Computed values

r2SCAN+U with independent particles and HSE06's gap predicts that spinel cobalt ferrite (gap: HSE06, wavelength: 589, thickness: 500) has a variation of the optical absorption onset with polarisation of 0.00 eV, an abs. coeff. (589 nm) of 0.00 per μm, a photovoltaic efficiency limit for an absorber thickness of 500 nm of 5.5 % and an ε_∞ (IPA) of 4.95.

r2SCAN with independent particles and HSE06's gap predicts that Ca4MgO5 (space group I4) (gap: HSE06, wavelength: 589, thickness: 500) has a variation of the optical absorption onset with polarisation of 0.02 eV, an abs. coeff. (589 nm) of 0.00 per μm, a photovoltaic efficiency limit for an absorber thickness of 500 nm of 0.0 %, an ε_∞ (IPA) of 3.27 and an Abbe's number of 45.0.

r2SCAN with independent particles and HSE06's gap predicts that delafossite copper indium oxide (space group R-3m, rhombohedral) (gap: HSE06, wavelength: 589, thickness: 500) has a variation of the optical absorption onset with polarisation of 0.31 eV, an abs. coeff. (589 nm) of 0.00 per μm, a photovoltaic efficiency limit for an absorber thickness of 500 nm of 2.6 % and an ε_∞ (IPA) of 4.29.

r2SCAN with independent particles and HSE06's gap gives F3 Mg3 N1 (space group Pm-3m, cubic) (gap: HSE06, wavelength: 589, thickness: 500) a variation of the optical absorption onset with polarisation of 0.00 eV, an abs. coeff. (589 nm) of 0.00 per μm, a photovoltaic efficiency limit for an absorber thickness of 500 nm of 0.0 %, an ε_∞ (IPA) of 2.55 and an Abbe's number of 51.6.

r2SCAN with independent particles and HSE06's gap gives PbSi23Se48 (space group C2) (gap: HSE06, wavelength: 589, thickness: 500) a variation of the optical absorption onset with polarisation of 0.12 eV, an abs. coeff. (589 nm) of 2.01 per μm, a photovoltaic efficiency limit for an absorber thickness of 500 nm of 22.7 % and an ε_∞ (IPA) of 5.68.

r2SCAN with independent particles and HSE06's gap predicts that As1 Be2 P3 Si2 (space group C2, monoclinic) (gap: HSE06, wavelength: 589, thickness: 500) has a variation of the optical absorption onset with polarisation of 0.12 eV, an abs. coeff. (589 nm) of 0.03 per μm, a photovoltaic efficiency limit for an absorber thickness of 500 nm of 3.1 % and an ε_∞ (IPA) of 8.70.

r2SCAN+U with independent particles and HSE06's gap predicts that B3 La1 Ni1 O7 (space group Cmme, orthorhombic) (gap: HSE06, wavelength: 589, thickness: 500) has a variation of the optical absorption onset with polarisation of 0.27 eV, an abs. coeff. (589 nm) of 0.00 per μm, a photovoltaic efficiency limit for an absorber thickness of 500 nm of 0.0 %, an ε_∞ (IPA) of 3.43 and an Abbe's number of 57.7.

r2SCAN with independent particles and HSE06's gap gives BaYCuS3 (space group Cmcm) (gap: HSE06, wavelength: 589, thickness: 500) a variation of the optical absorption onset with polarisation of 0.47 eV, an abs. coeff. (589 nm) of 0.00 per μm, a photovoltaic efficiency limit for an absorber thickness of 500 nm of 5.8 % and an ε_∞ (IPA) of 5.77.

r2SCAN+U with independent particles and HSE06's gap gives Mg3 Ni1 O4 (space group Pm-3m, cubic) (gap: HSE06, wavelength: 589, thickness: 500) a variation of the optical absorption onset with polarisation of 0.00 eV, an abs. coeff. (589 nm) of 0.00 per μm, a photovoltaic efficiency limit for an absorber thickness of 500 nm of 0.0 %, an ε_∞ (IPA) of 3.31 and an Abbe's number of 38.9.

r2SCAN with independent particles and HSE06's gap predicts that Mg1 Rb2 Sn1 Te4 (space group I-42m, tetragonal) (gap: HSE06, wavelength: 589, thickness: 500) has a variation of the optical absorption onset with polarisation of 0.06 eV, an abs. coeff. (589 nm) of 0.01 per μm, a photovoltaic efficiency limit for an absorber thickness of 500 nm of 10.0 % and an ε_∞ (IPA) of 5.93.

r2SCAN+U with independent particles and HSE06's gap gives Mn2TiO4 (space group P4322) (gap: HSE06, wavelength: 589, thickness: 500) a variation of the optical absorption onset with polarisation of 0.09 eV, an abs. coeff. (589 nm) of 0.00 per μm, a photovoltaic efficiency limit for an absorber thickness of 500 nm of 4.0 %, an ε_∞ (IPA) of 4.61 and an Abbe's number of 13.4.

r2SCAN with independent particles and HSE06's gap predicts that MgGa2GeN4 (space group I-42m) (gap: HSE06, wavelength: 589, thickness: 500) has a variation of the optical absorption onset with polarisation of 0.06 eV, an abs. coeff. (589 nm) of 0.00 per μm, a photovoltaic efficiency limit for an absorber thickness of 500 nm of 1.5 %, an ε_∞ (IPA) of 4.76 and an Abbe's number of 23.8.

r2SCAN with independent particles and G0W0's gap gives zircon-type tantalum borate (gap: G0W0, wavelength: 589, thickness: 500) a variation of the optical absorption onset with polarisation of 0.16 eV, an abs. coeff. (589 nm) of 0.00 per μm, a photovoltaic efficiency limit for an absorber thickness of 500 nm of 0.0 %, an ε_∞ (IPA) of 4.26 and an Abbe's number of 45.8.

r2SCAN+rVV10 with independent particles and HSE06's gap gives thallium indium disulfide-III (gap: HSE06, wavelength: 589, thickness: 500) a variation of the optical absorption onset with polarisation of 0.12 eV, an abs. coeff. (589 nm) of 0.94 per μm, a photovoltaic efficiency limit for an absorber thickness of 500 nm of 6.1 % and an ε_∞ (IPA) of 8.68. In the lab, TlInS2 (C2/c) shows an electronic permittivity of 6.55 (in the basal plane, 300 K, Wemple-DiDomenico fit to the visible and near-infrared index).

r2SCAN+rVV10 with independent particles and HSE06's gap predicts that Al1 La1 S3 (space group Pnma, orthorhombic) (gap: HSE06, wavelength: 589, thickness: 500) has a variation of the optical absorption onset with polarisation of 0.05 eV, an abs. coeff. (589 nm) of 0.16 per μm, a photovoltaic efficiency limit for an absorber thickness of 500 nm of 7.9 % and an ε_∞ (IPA) of 7.13.

r2SCAN with independent particles and HSE06's gap predicts that CaMg2N2 (calcium magnesium nitride) (space group P-3m1, trigonal) (gap: HSE06, wavelength: 589, thickness: 500) has a variation of the optical absorption onset with polarisation of 0.08 eV, an abs. coeff. (589 nm) of 0.00 per μm, a photovoltaic efficiency limit for an absorber thickness of 500 nm of 2.2 %, an ε_∞ (IPA) of 4.85 and an Abbe's number of 15.1.